With DFT (PBEsol), we obtain for α-Si3N4 (space group P31c) (-0.5% uniaxial strain along [11-20]) a mean transverse strain ε_trans of 0.125 %. With GW (G₀W₀@PBE), we obtain for As2 Br2 Sc1 V1 (space group Pm, monoclinic) (+1.5% uniaxial strain along [010], other dimensions held) a calculated E_gap of 1.08 eV. With WC, we obtain for Cr1 O1 Pd1 Se1 (space group Pm, monoclinic) a magnetization M of 0.00 μ_B/atom. Calculations on Ba1 Hg1 Te2 (space group R-3m, rhombohedral) with PET-MAD-S 1.6 (machine-learned potential) yield a formation energy per atom of -0.98 eV/atom. With PET-OMat-S (machine-learned potential), we obtain for Al2 Ga1 In1 O6 (space group R3, rhombohedral) (-1.6% biaxial strain in the (0001) plane) an E_strain of 7.358 meV atom⁻¹ and an average in-plane stress (tensile positive) of -7.361 GPa. Calculations on L12 NbZn3 (space group Pm-3m) with DFT (PBEsol) yield a formation energy per atom of -0.17 eV/atom. Calculations on Ba2 Br3 Fe4 P3 (space group Amm2, orthorhombic) (+1.5% uniaxial strain along [100]) with DFT (PBEsol) yield a DOS within ~0.4 eV of E_F of 0.659 states/eV per atom, a spin polarization near E_F of -30.35 %, a maximum site-projected spin moment of 2.447 μ_B, an E_strain of 0.828 meV atom⁻¹ and a longitudinal stress in uniaxial tension (+) or compression (−) of 0.907 GPa. With SevenNet-0 (machine-learned potential), we obtain for Co9 Fe1 Mn1 Pt1 (space group P3m1, trigonal) (-1% biaxial strain in the (0001) plane) a volume per atom of 11.2 Å³ per atom. Calculations on Bi2SbTe3 (space group P-3m1) (-2.4% biaxial strain in the (0001) plane, other dimensions held) with DFT (r2SCAN) yield a calculated E_gap of 0.00 eV. With DFT (LDA), we obtain for Ge1 Si1 Sn2 (space group P-4m2, tetragonal) (at 3 GPa) a softest optical mode frequency at q = 0 (negative if unstable) of 56.00 cm-1. With MS2, we obtain for O8 Ti1 V3 (space group C2/m, monoclinic) (+2.25% shear strain between [100] and [010]) a magnetization M of 0.25 μ_B/atom. With DFT (LDA), we obtain for Nb1 O4 Ti1 (space group Cmmm, orthorhombic) (remark: doubtful: it includes the strain energy of another functional's geometry) a structural energy difference relative to the I41/a form of -85.37 meV atom⁻¹. Calculations on O4 Ta1 Ti1 (space group Cmmm, orthorhombic) (-2% uniaxial strain along [010]) with DFT (PBE) yield a DOS within ~0.2 eV of E_F of 0.531 states/eV per atom, a spin polarization near E_F of 59.01 %, a maximum site-projected spin moment of 0.514 μ_B, an E_strain of 5.025 meV atom⁻¹ and a longitudinal stress in uniaxial tension (+) or compression (−) of -6.807 GPa. Calculations on Bi1 S2 Tl1 (space group R-3m, rhombohedral) (-1.2% uniaxial strain along [11-20]) with DFT (LDA) (remark: without LO-TO splitting) yield a highest phonon wavenumber at q = 0 (without LO–TO splitting) of 243 cm-1. Calculations on Al1 O3 Y1 (space group P3m1, trigonal) (at 4.5 GPa) with DFT (PBEsol) yield a volume per atom of 11.3 Å³ per atom. When Al1 O3 Y1 (P63/mmc) at ambient pressure is measured, the volume is 12.34 Å³/atom (diffraction). With rev-vdW-DF2, we obtain for WMo3O12 (space group Pm) (+2% biaxial strain in the (001) plane) a longest Mo bond length in the first coordination shell of 2.211 Å and an out-of-plane strain normal to (001) of -2.864 %.